First-principles data

formula	space group	theory	estimated energy of Ce³⁺'s 5d-4f emission [eV]
KGd(CO3)2	C2/c	an estimate of Ce³⁺'s light (r2SCAN+U ΔSCF and a learned potential's force constants, scaled to measurement)	3.16
GdI6KNa2	R3, No. 146	an estimate of Ce³⁺'s light (r2SCAN+U ΔSCF and a learned potential's force constants, scaled to measurement)	3.11
AlF6Gd	Fm-3m, No. 225	an estimate of Ce³⁺'s light (r2SCAN+U ΔSCF and a learned potential's force constants, scaled to measurement)	4.39
Ga2N4Sr3	Pnna, No. 52	an estimate of Ce³⁺'s light (r2SCAN+U ΔSCF and a learned potential's force constants, scaled to measurement)	2.11
Ca2F2O2	C2/m, No. 12	an estimate of Ce³⁺'s light (PBEsol ΔSCF and a learned potential's force constants, scaled to measurement)	2.55
Ca6HfO8	Fm-3m, No. 225	an estimate of Ce³⁺'s light (r2SCAN+U ΔSCF and a learned potential's force constants, scaled to measurement)	2.30
SrHfO3	Pnma	an estimate of Ce³⁺'s light (r2SCAN+U ΔSCF and a learned potential's force constants, scaled to measurement)	3.12
Cs3F7Sr2	I4/mmm, No. 139	an estimate of Ce³⁺'s light (PBEsol ΔSCF and a learned potential's force constants, scaled to measurement)	3.91
SrSbF5	Pbcm	an estimate of Ce³⁺'s light (r2SCAN+U ΔSCF and a learned potential's force constants, scaled to measurement)	4.37
CaFNaO10Si4Sr	P-1, No. 2	an estimate of Ce³⁺'s light (r2SCAN+U ΔSCF and a learned potential's force constants, scaled to measurement)	3.27
barium diselenite (BaSe2O5)	P2_1/c, No. 14	an estimate of Ce³⁺'s light (PBEsol ΔSCF and a learned potential's force constants, scaled to measurement)	3.38
barium thiosilicate (Ba2SiS4)	P2_1/m, No. 11	an estimate of Ce³⁺'s light (PBEsol ΔSCF and a learned potential's force constants, scaled to measurement)	3.02